Computed values

tetragonal intermetallic Ta₄AlW₅ [No. 123] (-1.2% biaxial strain in the (100) plane) was studied in r²SCAN, where its electronic DOS in a window of about ±0.2 eV centered on the Fermi energy equals 0.662 states/eV per atom, its elastic strain energy equals 5.585 meV per atom and its average in-plane stress (tensile positive) equals -4.724 GPa.
Within HSE, cubic Fe₄SiGe₃ [No. 229] (remark: doubtful: it includes the strain energy of another functional's geometry) is found to have an E_f of 0.5 eV/atom.
Within HSE, orthorhombic cobalt silicide Co₃Si [No. 63] (remark: doubtful: it relaxed to a cell whose proportions differ from the given one's by over 8%) is found to have a calculated band gap of 0.0 eV. Experiment gives Co3Si (phase not stated) a band gap of 0 eV (metallic, no gap).
trigonal Mg₃ZnS₂Se₂ [No. 156] was studied in LAK, where its volume equals 24 Å^3/atom.
rhombohedral MgMn₂GeO₆ [No. 146] was studied in HSE (remark: doubtful: it includes the strain energy of another functional's geometry), where its E_f equals -2.0 eV/atom.
Within r²SCAN, trigonal ZrP₂O₆H₂ [No. 164] is found to have a calculated band gap of 5.0 eV.
rhombohedral intermetallic Pd₂Ag₃ [No. 166] was studied in SevenNet-l3i5 (machine-learned potential), where its Voigt–Reuss–Hill shear modulus equals 37.33 GPa, its Hill Young's modulus EH equals 101.4 GPa, its C11 equals 182.1 GPa, its C12 equals 97.03 GPa, its C13 equals 77.41 GPa and its C33 equals 207.6 GPa.
Within r²SCAN, orthorhombic Al₄PAsSb₂ [No. 38] (at 1 GPa) is found to have a lattice parameter a of 4.133 Å, a lattice constant b of 8.263 Å, a c-axis length of 11.71 Å, a calculated density of 3.796 g cm⁻³, an average nearest-neighbor distance of 2.481 Å and a ⟨d⟩ from the Al site to its 4 NNs of 2.535 Å.
tetragonal Cu₃AsTe₄ [No. 121] (+4.5% shear strain between [110] and [001]) was studied in r²SCAN, where its electronic DOS in a window of about ±0.2 eV centered on the Fermi energy equals 0.339 states/eV per atom, its elastic strain energy equals 4.938 meV per atom and its shear stress equals 1.303 GPa.
Within GGA-PBEsol, orthorhombic indium copper chromium sulfide In₂CuCrS₄ [No. 38] is found to have a magnetization M of 0.6 μB per atom.
trigonal In₄NP₂As [No. 156] was studied in PET-MAD-S 1.6 (machine-learned potential), where its Voigt–Reuss–Hill shear modulus equals 30.58 GPa, its Hill Young's modulus EH equals 80.26 GPa, its C11 equals 110.6 GPa, its C12 equals 51.79 GPa, its C13 equals 43.70 GPa and its C33 equals 143.2 GPa.
Within PET-OMat-S+D3(BJ) (machine-learned potential), rhombohedral C₄Cl₃CoO₄Ge [No. 146] is found to have a C44 of 3.27 GPa and a Poisson's ratio from the Hill-averaged bulk and shear moduli of 0.287.
Ta2IrO6 [P-3m1] was studied in HSE, where its C33 equals 395.8 GPa, its C44 equals 115.5 GPa, its Poisson's ratio from the Hill-averaged bulk and shear moduli equals 0.323, its polycrystalline longitudinal sound velocity equals 6.133 km s⁻¹, its polycrystalline transverse sound velocity equals 3.136 km s⁻¹ and its θD from elastic constants equals 480.9 K.
Within r2SCAN+SOC, monoclinic Ti₂Si₂O₇ [No. 12] (+2.25% uniaxial strain along [010]) is found to have an electronic DOS in a window of about ±0.4 eV centered on the Fermi energy of 0.334 states/eV per atom, a largest atomic spin magnetic moment of 0.893 Bohr magnetons and a maximum absolute m_orb over all atomic sites of 0.012 Bohr magnetons.
cubic Ni₂SiO₄ (dinickel orthosilicate) [No. 227] (-1% uniaxial strain along [111]) was studied in mBJ, where its electron band mass equals 2.17 m₀.
monoclinic C₄H₉N [No. 14] (+6.75% shear strain between [100] and [010]) was studied in rVV10 (remark: doubtful: the cell may not be fully relaxed), where its calculated Eg^dir equals 3.925 eV.
Within PET-OMAD-S (machine-learned potential), orthorhombic titanium bismuth antimonide Ti₂BiSb₃ [No. 42] is found to have a lowest optical-branch frequency at the BZ center (negative for an imaginary mode) of 78.88 cm-1.
A free-standing 2D crystal of Au₃Ga₃Se₄Te₂ was studied in r²SCAN (remark: doubtful), where its work function equals 5.4 eV.
Within MACE-MPA-0 (machine-learned potential), orthorhombic intermetallic MnPd₃Ni₄ [No. 71] is found to have a volume of 13 Å^3/atom.
rhombohedral CoRh₃P₄S₄ [No. 146] was studied in PET-OMat-S (machine-learned potential), where its volume equals 15 Å^3/atom.
Within GGA-PBEsol, rhombohedral intermetallic DyAgCu₃Au [No. 160] is found to have a volume of 16 Å^3/atom.
rhombohedral KHgN₃O₆ [No. 146] was studied in HSE, where its volume equals 15 Å^3/atom.
trigonal cesium potassium fluoride CsK₂F₃ [No. 164] was studied in GGA-PBEsol, where its Voigt–Reuss–Hill shear modulus equals 15.43 GPa, its Hill Young's modulus EH equals 39.54 GPa, its C11 equals 49.13 GPa, its C12 equals 18.57 GPa and its C13 equals 22.29 GPa.
Ti5Mo4Ru [P4/mmm] was studied in HISS, where its electronic DOS in a window of about ±0.2 eV centered on the Fermi energy equals 1.094 states/eV per atom.
rhombohedral GePb₈C [No. 160] was studied in r²SCAN, where its E_f equals 0.6 eV/atom.
orthorhombic titanium niobium boride Ti₂NbB₄ [No. 71] was studied in PET-MAD-S 1.6 (machine-learned potential), where its volume equals 10 Å^3/atom.
hexagonal scandium rhodium germanide ScRhGe [No. 189] (+1.6% uniaxial strain along [11-20]) was studied in vdW-DF2, where its electronic DOS in a window of about ±0.2 eV centered on the Fermi energy equals 0.433 states/eV per atom.
orthorhombic intermetallic Cr₆FeNi₅ [No. 71] was studied in r²SCAN (remark: doubtful: it includes the strain energy of another functional's geometry), where its E_f equals 0.3 eV/atom.
ZrRuCoGa [F-43m] was studied in PET-OMat-S (machine-learned potential) (remark: without LO-TO splitting), where its highest-frequency Γ mode without LO–TO splitting equals 216 cm-1.
hexagonal intermetallic MoAu₅ [No. 189] (+2% biaxial strain in the (0001) plane) was studied in MACE-MPA-0 (machine-learned potential), where its elastic strain energy equals 7.208 meV per atom and its average in-plane stress (tensile positive) equals 3.054 GPa.
tetragonal intermetallic RhSn₂ [No. 140] was studied in r²SCAN, where its volume equals 20 Å^3/atom. Measurements on RhSn2 (I4/mcm) find a volume of 19.25 Å³/atom (diffraction).
Within HSE, monoclinic lead tin mercury selenide Pb₃Sn₂HgSe₆ [No. 12] is found to have a lowest optical-branch frequency at the BZ center (negative for an imaginary mode) of -39.63 cm-1.